First-principles data

| formula | space group | system | theory | remark | result | measured |
|---|---|---|---|---|---|---|
| Ti2Pt2S7Se | Cm | on the lattice of Sn2Pt2S7Se | GGA-PBE | doubtful | direction-averaged hole mass mh (harmonic mean) 1.313 m_e | - |
| normal spinel magnesium orthotitanate | - | - | GGA-PBEsol | doubtful | direction-averaged hole mass mh (harmonic mean) 1.729 m_e | - |
| NaLi2Sc3N3Cl3 | Cm | -1.2% biaxial strain in the (010) plane | GGA-PBEsol | doubtful | direction-averaged hole mass mh (harmonic mean) 4.534 m_e | - |
| ordered In0.5Ga0.5S0.25Se0.75 | P3m1, trigonal | - | PBE+D3(BJ) | - | direction-averaged hole mass mh (harmonic mean) 0.178 m_e; VRH shear modulus G 16.29 GPa; Young's modulus (Voigt–Reuss–Hill average) 41.09 GPa; elastic stiffness coefficient c11 75.45 GPa; elastic stiffness coefficient c12 22.06 GPa | - |
| CdSnBr6 | - | sheet | GGA-PBE | doubtful | direction-averaged hole mass mh (harmonic mean) 2.189 m_e | - |
| wurtzite indium phosphide | P63mc, hexagonal | -3% biaxial strain in the (11-20) plane | GGA-PBEsol | - | direction-averaged hole mass mh (harmonic mean) 0.169 m_e; total energy per atom referenced to zero strain 18.11 meV per atom; avg. in-plane stress (+ = tension) -3.673 GPa | InP (P63mc): hole mass = 0.25 m_e (nanostructure, in the basal plane, magneto-photoluminescence up to 29 T) |
| lithium bismuthate (LiBiO3) | R-3, rhombohedral | - | LDA | doubtful | direction-averaged hole mass mh (harmonic mean) 3.804 m_e | - |
| Pb4SnTe5 | C2/m, monoclinic | - | mBJ | doubtful | direction-averaged hole mass mh (harmonic mean) 0.108 m_e | - |
| YYbAl2O6 | P-3m1 | +1.2% shear strain between [1-100] and [0001] | r²SCAN | 4f levels left out | direction-averaged hole mass mh (harmonic mean) 1.162 m_e | - |
| CsGeI2Br | Pmmm | +2% biaxial strain in the (001) plane, other dimensions held | r²SCAN | - | direction-averaged hole mass mh (harmonic mean) 0.379 m_e; total energy per atom referenced to zero strain 4.544 meV per atom; avg. in-plane stress (+ = tension) 0.911 GPa | - |
| SnHf3O8 | P3m1, trigonal | - | SCAN | - | direction-averaged hole mass mh (harmonic mean) 1.742 m_e | - |
| aluminum nitride (AlN) | P63/mmc, hexagonal | - | GGA-PBEsol | - | direction-averaged hole mass mh (harmonic mean) 0.680 m_e | - |